orthorhombic TiAg3 [Pmmn], (021) surface plane
functional: r2SCAN meta-GGA
surface formation energy: 1.2 J m⁻²

triclinic SrCaYBiO6 [P-1]
functional: r2SCAN+rVV10
mean atomic volume: 14 Å^3/atom

trigonal ZrH2As2O6 [P-3m1]
functional: HSE06 hybrid DFT
calculated energy gap: 6.1 eV

trigonal Li3LuP2 [P-3m1]
functional: r2SCAN+rVV10
ρ_calc: 4.64 g/cm³
energy relative to the most stable decomposition products: 4 meV per atom
E_coh: 3.89 eV per atom

monoclinic Li3Ba2TaN4 [C2/c]
functional: r2SCANh
calculated energy gap: 3.4 eV

TmTaO4 [P2/c]
functional: r2SCAN+rVV10
shear modulus of elasticity: 81 GPa
Young's modulus E: 209 GPa

Pd4AuB [C2/m], (100) surface
functional: r2SCAN meta-GGA
electron work function: 4.4 eV

La3Cu2In3 [Cmcm]
functional: r2SCAN+rVV10
shear modulus of elasticity: 24 GPa
Young's modulus E: 63 GPa

orthorhombic Ca2SnO4 [Pbam]
functional: HSE06 hybrid DFT
calculated smallest direct gap: 4.57 eV
bandgap calculated with spin–orbit coupling (SOC): 4.50 eV
measured: band gap = 5.05 eV

rhombohedral Zr2Ti3Os [R-3m], (11-20) surface plane
functional: r2SCAN meta-GGA
surface formation energy: 2.2 J m⁻²

orthorhombic CaZrO3, (010) surface plane
functional: r2SCAN+rVV10
surface formation energy: 1.5 J m⁻²

orthorhombic TaMo5 [Cmmm]
functional: r2SCAN meta-GGA
shear modulus of elasticity: 118 GPa
Young's modulus E: 307 GPa

Hf4CO [P21/c]
functional: r2SCAN meta-GGA
orientationally averaged coefficient of linear thermal expansion α_L at 300 K from fully quasiharmonic r²SCAN calculations: 6.9 ppm/°C
r²SCAN fraction of the positive part of CTE(300 K) compensated by modes with γ_i < 0: 0.00 %

tetragonal Ta5GeSi2 [I4/mcm], (213) surface plane
functional: r2SCAN meta-GGA
remark: on (213), with the saddle 0.96 eV below the gas
energy barrier for dissociating gaseous H2O on the surface (r²SCAN): 0.00 eV

triclinic Na3GeO3(NH2) [P-1]
functional: r2SCAN meta-GGA
mean atomic volume: 11 Å^3/atom

orthorhombic C2ONSF [Pca21], (001) surface plane
functional: r2SCAN+rVV10
surface formation energy: 0.1 J m⁻²

orthorhombic Rb2CdGeSe4 [Fddd]
functional: HSE06 hybrid DFT
calculated energy gap: 3.0 eV

triclinic KNaMg3O4 [P-1]
functional: r2SCAN meta-GGA
ρ_calc: 2.71 g/cm³
energy relative to the most stable decomposition products: 68 meV per atom
E_coh: 4.39 eV per atom

tetragonal CrHf7Zr8O32 [I-42m]
functional: r2SCAN meta-GGA
remark: the magnetic order is undecided
maximum local moment m_max: 1.58 μ_B
saturation magnetisation μ_0M_s: 0.04 T
E(lowest non-FM order) − E(FM): 0.0 meV per magnetic atom

monoclinic LiErO2
functional: HSE06 hybrid DFT
remark: 4f levels left out
calculated smallest direct gap: 5.80 eV

chalcostibite CuSbS2, (013) surface plane
functional: r2SCAN meta-GGA
surface formation energy: 0.3 J m⁻²

orthorhombic Sr2BeP2 [Cmc21]
functional: r2SCAN meta-GGA
ΔE_f: -1.1 eV per atom

cubic Ca6Ag16N [Im-3m]
functional: r2SCAN meta-GGA
B_0: 74 GPa

L11 PdPt [R-3m], (02-21) surface
functional: r2SCAN meta-GGA
surface formation energy: 1.8 J m⁻²

rhombohedral ErBiTe3 [R3m]
functional: r2SCAN+rVV10
mean atomic volume: 34 Å^3/atom

zinc-blende GaP [F-43m]
functional: r2SCAN meta-GGA
mean atomic volume: 20 Å^3/atom
measured: volume = 20.24 Å³/atom (diffraction)

AcH2I [P-3m1], O on H's site
functional: r2SCAN+rVV10, against HSE06's band edges
donor transition level below the conduction band minimum: 2.04 eV
E_A − E_V: 1.48 eV
ionization energy of the deepest defect level, measured from the nearer band edge: 1.48 eV

triclinic Cu3Nb2O8 [P-1]
functional: r2SCAN meta-GGA
calculated energy gap: 1.0 eV
measured: Cu3Nb2O8 (P-1): band gap = 2.5 eV (film, 145 nm, 295 K, UV-vis absorption edge)

Co7Al3 [C2/m]
functional: r2SCAN meta-GGA
ρ_calc: 7.19 g/cm³
energy relative to the most stable decomposition products: 32 meV per atom
E_coh: 4.66 eV per atom
total density of states (TDOS) at E_F: 0.50 per eV per atom

CrCd4In7Sn4As16 [I-4], (105) surface
functional: r2SCAN+rVV10
surface formation energy: 0.8 J m⁻²

tetragonal Ni13Zn3 [I4/mmm]
functional: r2SCAN meta-GGA
maximum local moment m_max: 0.71 μ_B
saturation magnetisation μ_0M_s: 0.47 T
magnitude of the spin polarisation P at the Fermi energy: 55 %
E(lowest non-FM order) − E(FM): 58 meV per magnetic atom

Tm3Pd4Ge4 [Immm], (121) surface
functional: r2SCAN meta-GGA
surface formation energy: 1.2 J m⁻²